DFT results

| Crystal | Symmetry | System | Method | Computed smallest direct gap [eV] | experiment |
|---|---|---|---|---|---|
| rubidium bisulfide (RbHS) | P2₁/m | - | HSE06@PBE | 4.254 | - |
| ScTaO4 | P-4m2 | - | DFT-PBEsol | 3.072 | - |
| zinc-blende boron monophosphide | F-43m | +0.8% (001) biaxial strain | DFT-PBE | 3.259 | BP (F-43m): smallest direct gap = 4.25 eV (film, photo- and electroreflectance) |
| molybdenum(IV) telluride (MoTe₂) | - | 2D slab, biaxially strained in plane by +1.5% | PW91 | 0.952 | - |
| Ge1 O8 Si2 Zr1 | Cmm2 | - | DFT-HSE06 | 4.338 | - |
| wurtz-stannite Li₂CdSnS₄ | - | -1.5% (010) biaxial strain | HSE06@PBE | 3.046 | unstrained Li2CdSnS4 (Pmn21): optical gap = 3.26 eV (diffuse-reflectance spectroscopy) |
| In1 O6 Sr2 Ta1 | P4/mmm | lattice fixed to that of Sr₂InVO₆ | r2SCAN+rVV10 | 2.673 | unstrained In1 O6 Sr2 Ta1 (P21/c): band gap = 3.84 eV (powder, diffuse reflectance) |
| HfO2 | P42/nmc | -1% uniaxial strain along [001] | GW (G0W0@PBE) | 6.106 | unstrained HfO2 (phase not stated): smallest direct gap = 5.9 eV |
| ZrSnSe4 | P-3m1 | - | DFT-PBE | 0.833 | - |
| Mo1 Na4 O8 W1 | F-43m | - | DFT-r2SCAN | 4.964 | - |
| K1 O6 Y1 Zr2 | Amm2 | - | DFT-r2SCAN | 4.686 | - |
| CdZnBr4 | - | sheet | HSEsol | 4.652 | - |